Computed values

vanadium niobium oxide VNbO$_{4}$ [Cmmm, orthorhombic]; PBE; formation enthalpy -2.51 eV per atom
alpha-cristobalite germanium dioxide [P4$_{1}$2$_{1}$2, tetragonal], (001) biaxial strain, ε = -0.8%; PBE; atomic volume 15.5 Å^3/atom [observed: unstrained GeO2 (P42/mnm): volume = 9.26 Å³/atom (diffraction)]
MgZnSe2 [Cm], -2.4% uniaxial strain along [001]; HSE06@PBE; computed energy gap 2.77 eV
cubic potassium hexabromoplatinate(IV) [Fm$\bar{3}$m, cubic]; PBEsol (remark: doubtful); m$_{h}$* (harmonic average over directions) 1.002 m0